DFT results

When C1 Mg1 N2 (space group R3̄m) (under uniaxial strain of -3% in the [112̄0] direction, other dimensions fixed) is calculated with HSE06, the calculated direct band gap is 5.988 eV.
We ran LDA on Bi2 O7 Sr2 (space group Imma) and found that its calculated energy band gap is 0.43 eV.
We ran r2SCAN on ordered Sc₀.₅In₀.₅ZrN₂ (space group Cmmm) and found that its dimensionless electron–phonon coupling λel-ph is 0.588 and its electronic mean free path ℓ at 300 K is 5.624 nm.
When CsVI6 (space group C2/m) is calculated with PET-OMat-S (machine-learned potential), the mean atomic volume is 46.1 Å³/atom.
When Co2 Nb1 Zr2 (space group Immm) is calculated with r2SCAN, the formation energy per atom is -0.16 eV per atom.
When Co2 Ge4 Mn1 Ru1 Sc2 (space group C222) is calculated with r2SCAN (remark: not the ground state), the mean atomic volume is 15.7 Å³/atom.
When Ag2 Mn1 Se4 Zr1 (space group Fmm2) is calculated with HISS (remark: doubtful), the directionally averaged hole effective mass (harmonic mean) is 1.339 m_e.
When Ir1 Ni1 Sr1 (space group Imma) is calculated with PBEsol, the density of states N(E) averaged over approximately EF ± 0.2 eV is 0.714 states/eV per atom, the arithmetic mean of the Voigt and Reuss shear moduli is 53.74 GPa, the Young's modulus (Voigt–Reuss–Hill average) is 141.3 GPa, the isotropic Poisson ratio (VRH) is 0.314, the longitudinal sound speed in the polycrystalline material is 4.287 km s⁻¹ and the isotropic aggregate VS is 2.231 km s⁻¹.
We ran sX-LDA on cubic Si₃N₄ (+2% equibiaxial strain in (111)) and found that its calculated direct band gap is 4.041 eV, its E_strain is 17.54 meV/atom and its average in-plane stress (σxx + σyy)/2 (tensile > 0) is 17.51 GPa. As measured, unstrained Si3N4 (cubic spinel, Fd-3m) has a band gap of 4.8 eV (powder, soft X-ray absorption and emission spectroscopy).
When LiNbO3-type MgTiO3 (space group R3c) (-0.5% uniaxial strain along [0001]) is calculated with HLE17, the calculated energy band gap is 3.35 eV. Experimentally, unstrained MgTiO3 (R-3) has a band gap of 3.7 eV (298 K).
We ran evGW0@PBEsol on F6 Pd1 Sr1 (space group Fm3̄m) and found that its calculated energy band gap is 6.99 eV.
When Ni2AgAl3 (space group Cmmm) is calculated with LDA, the density of states N(E) averaged over approximately EF ± 0.2 eV is 0.293 states/eV per atom.
When Co1 Mn2 Ni1 (space group P4/mmm) is calculated with PET-OMat-S (machine-learned potential), the mean atomic volume is 12.1 Å³/atom.
We ran HSE06+D3(BJ) on As2Sb2SeSTe4 (space group P2/m) and found that its frequency of the lowest Γ-point optical mode (negative values denote imaginary frequencies) is 51.53 cm⁻¹.
When Mo1 Se3 Te1 Zr1 (space group P3m1) (+0.5% equibiaxial strain in (0001)) is calculated with r²SCAN+rVV10, the out-of-plane strain normal to (0001) is -0.279 %.
When WZ InP (ε_[11̄00] = +0.75%, uniaxial) is calculated with WC, the mean atomic volume is 25.4 Å³/atom. When unstrained InP (F-43m) is measured, the volume is 25.03 Å³/atom (diffraction).
We ran TM on In2SSe2 (space group Cm) and found that its conduction-band effective mass is 0.13 m_e.
We ran PET-OMAD-S (machine-learned potential) on ordered In₀.₄Al₀.₆P₀.₂As₀.₈ (space group I4̄m2) (under an applied pressure of 4 GPa) and found that its mean atomic volume is 23.0 Å³/atom.
When ZrTi3Si4 (space group Cm) (-1% uniaxial strain along [100]) is calculated with HSE06, the calculated energy band gap is 0.00 eV.
We ran optB88-vdW on Br2 Pb2 Te1 (space group C2/m) and found that its calculated energy band gap is 1.69 eV.
When K2 O5 S1 Se1 (space group P1) is calculated with r²SCAN+rVV10, the formation energy per atom is -1.54 eV per atom.
When Lu2 S3 (space group Fddd) is calculated with r2SCAN (remark: without LO-TO splitting), the top zone-centre optical mode is 331 cm⁻¹. Experiment gives Lu2 S3 (R-3c) a highest zone-centre phonon of 312 cm⁻¹ (doped, highest Raman peak).
When Au4 Sn1 (space group I4/m) is calculated with HSE06, the calculated energy band gap is 0.00 eV.
We ran r2SCAN on TiAl2 (space group P6222) and found that its frequency of the lowest Γ-point optical mode (negative values denote imaginary frequencies) is -109.5 cm⁻¹.
When Na2PdS2 (space group Immm) is calculated with PBEsol, the isotropic aggregate VS is 1.954 km s⁻¹ and the Debye temperature ΘD from the average sound velocity is 243.1 K.
We ran TASK on Ag1 In2 P1 S2 (space group I4̄m2) and found that its directionally averaged hole effective mass (harmonic mean) is 0.400 m_e.
We ran BEEF-vdW on 1T-VSe₂ (shear strain of +4.5% between the [11̄00] and [112̄0] directions) and found that its density of states N(E) averaged over approximately EF ± 0.2 eV is 0.523 states/eV per atom, its mean magnitude of the group velocity on the Fermi surface is 2.621 10⁵ m/s, its DOS spin polarization near EF is 13.77 %, its highest spin magnetic moment among all atomic sites is 0.923 μB, its E_strain is 5.417 meV/atom and its τ is 1.770 GPa.
When Ag1 Cu1 Zn2 (space group Pmmn) (at the lattice parameters of PdCuZn₂) is calculated with r2SCAN, the average nearest-neighbor distance ⟨dNN⟩ is 2.571 angstrom and the average distance from the Ag site to its 12 nearest neighbors is 2.667 angstrom.
We ran PBEsol on B1 C4 Cu1 N4 (space group P4̄3m) (-1.6% equibiaxial strain in (001)) and found that its mean atomic volume is 15.4 Å³/atom.
When Cu2 O2 Sr1 (space group I4₁/amd) is calculated with r²SCAN+D4, the mean atomic volume is 14.4 Å³/atom.
When B2 Ti2 W1 (space group P4/mbm) is calculated with BEEF-vdW, the mean atomic volume is 11.6 Å³/atom.
We ran r²SCAN+rVV10 on AlVO4 (space group P2/c) and found that its calculated energy band gap is 1.88 eV.